Calculated properties

[rVV10] BiSbSeTe₂, nanosheet: valence band maximum below the vacuum level = 5.17 eV
[DFT (PBE)] GeSiSn(010) surface (Cm), 4.2 Å film, hydrogen-capped: valence band maximum below the vacuum level = 4.99 eV
[WC] BN(110) surface (F-43m), 12.7 Å film: valence band maximum below the vacuum level = 6.57 eV
[PBE0@PBE] orthorhombic GeS (Pnma), sheet, 1 layer: valence band maximum below the vacuum level = 5.76 eV [lab value: GeS (orthorhombic layered, Pnma): ionisation energy 5.74 eV (XPS)]
[DFT (PBE)] wurtzite GaAs (P63mc), (10-10) surface, 10.4 Å film: valence band maximum below the vacuum level = 4.87 eV [lab value: GaAs (F-43m): ionisation energy 5.47 eV (vacuum-cleaved surface)]
[DFT (PBEsol)] Na3Ag2Cl5 (Immm), (010) surface, 8.3 Å film: valence band maximum below the vacuum level = 5.13 eV
[r2SCAN+rVV10] CSi (P-6m2), nanosheet, 3 layers: valence band maximum below the vacuum level = 5.32 eV [lab value: CSi (phase not stated): ionisation energy 6.46 eV (p-type; sum of electron affinity and band gap)]
[PBE0@PBE] matlockite-type BaClF(100) surface, 8.7 Å film: valence band maximum below the vacuum level = 7.71 eV
[DFT-LDA] InGaSbAs (P3m1), (11-20) surface, 8.5 Å film: valence band maximum below the vacuum level = 5.05 eV
[DFT-LDA] thortveitite-type O₇Si₂Y₂(110) surface, 5.4 Å film: valence band maximum below the vacuum level = 6.27 eV
[HSE06 hybrid DFT] CdCl₆Ti, nanosheet: valence band maximum below the vacuum level = 8.74 eV
[DFT (PBEsol)] GaAlNAs (R3m), (11-20) surface, 3.6 Å film: valence band maximum below the vacuum level = 5.66 eV
[DFT-LDA] BiGeSbTe₄ (R3m), nanosheet, 1 layer (remark: doubtful): valence band maximum below the vacuum level = 5.38 eV
[PBE+D3(BJ)] In2NP (P3m1), (11-20) surface, 3.8 Å film: valence band maximum below the vacuum level = 5.36 eV
[DFT (PBE)] ordered Sc₀.₅Ga₀.₅N(11-20) surface (R-3m), 7.7 Å film: valence band maximum below the vacuum level = 3.89 eV
[r2SCAN meta-GGA] Ag₃PS₄(100) surface (Pmn2₁), 11.3 Å film: valence band maximum below the vacuum level = 5.81 eV